Simulation summary

Crystal & Space group & System & Theory & Remark & Result & expt. \\
\hline
LiCuS & P63/mmc & +3% biaxial strain in the (0001) plane, other dimensions held & DFT-PBE & doubtful & mean clamped-ion dielectric constant 9.677; static refractive index n(0) averaged over directions 3.111 & - \\
Mg2Cd3STe4 & Cm & -1.6% uniaxial strain along [010] & DFT (LDA) & - & computed minimum direct energy gap 0.922 eV & - \\
wurtzite ZnO & P63mc & -1.5% uniaxial strain along [11-20] & PBE+D3 & - & average volume per atom 12.2 Å³/atom & unstrained ZnO (P63mc): volume = 11.80 Å³/atom (diffraction) \\
Mo2Nb2Se3Te5 & - & free-standing 2D crystal & PBE+D3(BJ) & - & computed band gap 0.00 eV & - \\
SrAl2ZrO6 & R32 & - & SevenNet-0 (machine-learned potential) & - & enthalpy of formation -3.02 eV/atom & - \\
eta2-AlCu & C2/m & ε_biax = +2.4% in the (100) plane & DFT-PBE & - & mean density of states in a window of roughly ±0.2 eV centred on EF 0.224 states/eV per atom; average in-plane stress (tensile positive) 4.848 GPa & - \\
Fe4CoNi3 & P4mm & +1.2% biaxial strain in the (100) plane & DFT-PBEsol & - & average volume per atom 10.9 Å³/atom & - \\
Nb3AsP2 & Fdd2 & - & PET-OMat-S (machine-learned potential) & - & polycrystalline shear modulus in the Voigt-Reuss-Hill approximation 98.33 GPa; E_VRH 248.7 GPa; relative energy E_rel (reference: C2 ordering) 5.914 meV per atom; ν (Hill average) 0.265; polycrystalline longitudinal elastic wave velocity vl 6.685 km s⁻¹; polycrystalline shear wave velocity 3.783 km s⁻¹ & - \\
ordered In0.125Al0.875N & Cmmm & - & GLLB-SC & doubtful & directionally averaged hole effective mass (harmonic mean) 0.887 m₀ & - \\
WC & P63mc & - & PET-OMat-S (machine-learned potential) & without LO-TO splitting & ω_max(Γ) 685 cm^-1 & - \\
ilmenite-type LiNbO3 & R-3 & P = 8 GPa & PET-OMAD-S (machine-learned potential) & - & lowest zone-centre optic mode frequency (negative when imaginary) 172.5 cm^-1 & - \\
Mn2ZrTiO6 & R3 & ε_biax = +0.75% in the (0001) plane & LAK & - & magnetic moment 0.00 Bohr magnetons per atom & - \\
TaNb5P6 & Imm2 & ε_biax = -1.2% in the (010) plane & DFT-PBE & - & average volume per atom 15.7 Å³/atom & - \\
RuCo2Ni2Si10 & R-3m & ε_biax = -2% in the (0001) plane & DFT-PBEsol & - & relative change in the (0001) interplanar spacing 1.438 % & - \\
ZrSe2 & - & sheet, +6% uniaxial strain in its plane, at right angles to a shortest lattice vector & DFT-PBE & - & ionization potential (IP) 5.53 eV & - \\
spinel Si3N4 & - & ε_biax = +1.5% in the (001) plane & non-SCC DFTB (tight binding) & - & ΔE vs. the undeformed cell -27.48 meV per atom; average in-plane stress (tensile positive) -10.46 GPa & - \\
TiAl3C3 & P63/mmc & ε_biax = -1% in the (0001) plane & DFT-PBE & - & average volume per atom 10.9 Å³/atom & - \\
B20 RuGe & P213 & - & SevenNet-0 (machine-learned potential) & - & enthalpy of formation -0.35 eV/atom & - \\
HfNbTi2O8 & Cmm2 & - & DFT (LDA) & doubtful & mean density of states in a window of roughly ±0.4 eV centred on EF 0.369 states/eV per atom & - \\
Ba3SrTa2O9 & P-3m1 & ε_biax = -0.8% in the (11-20) plane & PET-MAD-S 1.6 (machine-learned potential) & - & ΔE vs. the undeformed cell 1.249 meV per atom; average in-plane stress (tensile positive) -1.655 GPa & - \\
Sn2GeSeTe2 & P3m1 & [1-100], [0001] shear strain component = +1.5% & DFT-PBE & - & mean distance to the closest neighbouring atom 2.931 Å; shortest Sn nearest-neighbour distance 2.879 Å; longest Sn–X distance (X = first-shell neighbor) 3.414 Å & - \\
WZ InP & - & ε_[1-100] = -1.6%, uniaxial & GFN1-xTB (tight binding) & - & average volume per atom 26.5 Å³/atom & unstrained InP (F-43m): volume = 25.41 Å³/atom (diffraction) \\
In6Se5S & - & free-standing 2D crystal, +2% uniaxial strain along the shortest lattice vector & PBE+D3(BJ) & - & computed band gap 1.41 eV & - \\
PtPdTe4 & C2/m & ε_biax = -1.6% in the (001) plane & DFT-PBEsol & - & average volume per atom 23.7 Å³/atom & - \\
Ga6Se7 & P21/m & at 2 GPa & PBEsol0 & doubtful & computed band gap 1.09 eV & - \\
MgSnO2 & I4mm & - & DFT-PBEsol & - & computed band gap 1.82 eV & - \\
MnN2O6 & Pa-3 & ε_[111] = -2%, uniaxial & DFT-PBEsol & - & lattice constant a 7.623 Å; density ρ 2.685 g/cm³; mean distance to the closest neighbouring atom 1.360 Å; shortest N nearest-neighbour distance 1.259 Å; longest N–X distance (X = first-shell neighbor) 1.260 Å; average Poisson strain 0.576 % & unstrained MnN2O6 (phase not stated): density = 2.2 g/cm³; unstrained MnN2O6 (Pa-3): a = 7.527 Å (diffraction) \\
AgAuBi2 & Immm & - & PBEsol+D3(BJ) & - & computed band gap 0.00 eV & - \\
Ti4AlSiC2 & Pm & at 20 GPa & DFT-PBEsol & - & mean density of states in a window of roughly ±0.2 eV centred on EF 0.388 states/eV per atom & - \\
Fe2RhCo & Cmmm & - & MACE-MPA-0 (machine-learned potential) & without LO-TO splitting & ω_max(Γ) 272 cm^-1 & - \\
CdMnSeTe & I-4m2 & - & MACE-MPA-0 (machine-learned potential) & not the ground state & lowest zone-centre optic mode frequency (negative when imaginary) 29.61 cm^-1 & - \\
Ti2ZrMoSi4 & C2/m & - & DFT-r2SCAN & - & density ρ 5.189 g/cm³; mean distance to the closest neighbouring atom 2.517 Å; lattice constant a 14.14 Å; cell length b 3.605 Å; c lattice constant 4.973 Å; lattice parameter β (conventional cell) 93.29 ° & - \\